A two-dimensional crystal of beta-GaSe (1-layer) was studied in HSE06@PBE, where its ionization potential equals 6.33 eV. In experiments on GaSe (P-6m2), the ionisation energy is 5.4 eV (ultraviolet photoemission in ultrahigh vacuum). TiSb₂ [I4/mcm] was studied in DFT (PBEsol), where its lattice constant a equals 6.642 Å, its lattice constant c equals 5.704 Å, its density equals 7.692 g/cm³, its mean distance to the nearest neighbour equals 2.868 Å and its shortest distance between two atoms equals 2.852 Å. Experimentally, it has a = 6.666, c = 5.817 Å (CuAl2 type). Within DFT (r2SCAN), the (10-10) surface of wurtzite ZnO [P63mc] (5.7 Å film) is found to have an ionization potential of 5.95 eV. Measurements on the (10-10) surface of ZnO (P63mc) find an ionisation energy of 8 eV ((10-10) face). Al₃Ga₄PAs₆ [R3m] was studied in PET-OMat-S+D3(BJ) (machine-learned potential), where its shear modulus (Hill average) equals 40.53 GPa, its Young's modulus (Hill average) equals 102.1 GPa, its elastic constant C11 equals 132.8 GPa, its elastic constant C12 equals 43.57 GPa, its elastic constant C13 equals 35.69 GPa and its elastic constant C33 equals 142.0 GPa. Al₂NP [R3̄m] was studied in SevenNet-0 (machine-learned potential), where its lowest optical phonon at the zone centre (negative if imaginary) equals 108.0 cm⁻¹. the (100) ordered NaCl₀.₆Br₀.₄ surface [C2/m] (d_slab = 13.6 Å) was studied in HSE06@PBE, where its calculated band gap equals 5.63 eV. Sc₂PCl₃ [P4/mmm] was studied in DFT (PBEsol), where its lattice constant a equals 5.156 Å and its lattice constant c equals 4.937 Å. Within DFT (PBEsol), the (001) surface of FeB-type TiSi [Pnma] (7.5 Å film) (remark: doubtful: it includes the strain energy of another functional's geometry) is found to have a surface energy of 2.70 J/m2. A (0001) slab of hexagonal diamond (C) (H-terminated 10.4 Å slab) was studied in HSE06@PBE, where its ionization potential equals 3.81 eV. the (010) TaAsP surface [C2/m] (d_slab = 5.0 Å) was studied in DFT (r2SCAN), where its surface energy equals 1.96 J/m2. NiLaMg₂ [Cmcm] was studied in DFT (PBEsol), where its volume equals 21.6 Å³/atom. In the lab, it shows a volume of 22.75 Å³/atom (diffraction). A sheet of In2SeS [R3m] (3 layers) was studied in HSE06@PBE (remark: doubtful), where its electron affinity equals 4.28 eV. Hg_Ga in VGaC₂ [P6₃mc] (12.5% Hg doping) was studied in DFT (PBEsol), where its lattice constant a equals 3.335 Å and its change in volume per atom equals 1.676 %. Ta₂SrBaN₂O₄ [I4̄2m] was studied in DFT (PBEsol) (remark: doubtful: the cell and its end members may not have kept one structure), where its energy of mixing from SrTaNO2 and BaTaNO2 in the I4/mcm structure equals 14.97 meV/atom. Cu_Ru in RuZrP [P31m] (1-in-9 replacement) was studied in DFT (r2SCAN), where its density of states within about 0.4 eV of the Fermi level equals 0.462 states/eV per atom. Neutral V_Ge (6-fold site) in SnGe₂N₄ [Imma] (vs. pure elements, 28 atoms/cell) was studied in DFT (PBE) (remark: doubtful), where its formation energy equals 6.31 eV.